Calculated properties

Ni<sub>2</sub>Rb<sub>2</sub>Br<sub>3</sub>Cl<sub>3</sub> (P6<sub>3</sub>/mmc, No. 194) | r²SCAN+rVV10 | net spin moment: 0.00 μB per atom
MgAl2Ge2 (P-3m1), (0001) surface | DFT-r2SCAN | vacuum work function: 4.03 eV
ZnY<sub>2</sub>Te<sub>4</sub> (Fd-3m, No. 227) | HSE06+D3 | average volume per atom: 31.8 A^3/atom
CrAlCoO<sub>4</sub> (Imma, No. 74) | r²SCANh | electronic band gap (r2SCANh hybrid meta-GGA): 3.33 eV | ΔE<sub>g</sub> (smallest vertical gap minus band gap, r²SCANh): 0.04 eV
V4SiSb2 (I4/mcm) | DFT-r2SCAN | average volume per atom: 16.9 A^3/atom
cobalt(II) sulfide (CoS) (F-43m, No. 216) | r²SCANh | largest atomic magnetic moment: 2.40 μB | spontaneous magnetization: 0.00 T | energy change from FM to the most stable non-FM ordering: -141 meV per magnetic atom
MnLu<sub>6</sub>Ge<sub>2</sub> (P-62m, No. 189) | DFT-r2SCAN | enthalpy of formation: -0.50 eV per atom
NaClO4 (I41/a) | PBE0 | average volume per atom: 13.3 A^3/atom; vs experiment: NaClO4 (Cmcm): volume 13.58 Å³/atom (diffraction)
GaMgAgTe<sub>3</sub> (Cm, No. 8) | DFT-r2SCAN | average volume per atom: 31.8 A^3/atom
VFe (P4mm) | DFT-r2SCAN | net spin moment: 0.00 μB per atom; vs experiment: VFe (Pm-3m): saturation moment per atom 0.41 μB (saturation magnetisation)
Na3CuC4 (R32) | DFT-r2SCAN | electronic contribution to the dielectric constant from r2SCAN: 3.26
CrKCs<sub>2</sub>F<sub>6</sub> (Fm-3m, No. 225) | r²SCAN+U+rVV10 | average volume per atom: 17.7 A^3/atom; vs experiment: volume 18.25 Å³/atom (diffraction)